Experimentally, unstrained Ni3Sn (P63/mmc) has a volume of 12.89 Å³/atom (diffraction). At the DFT (PBEsol) level, hexagonal Ni3Sn (+1% uniaxial strain along [11-20]) shows a cell volume per atom of 12 Å^3/atom. According to DFT (PBEsol), Al2 S1 Se2 [Cc] (-0.5% uniaxial strain along [001]) has a cell volume per atom of 24 Å^3/atom.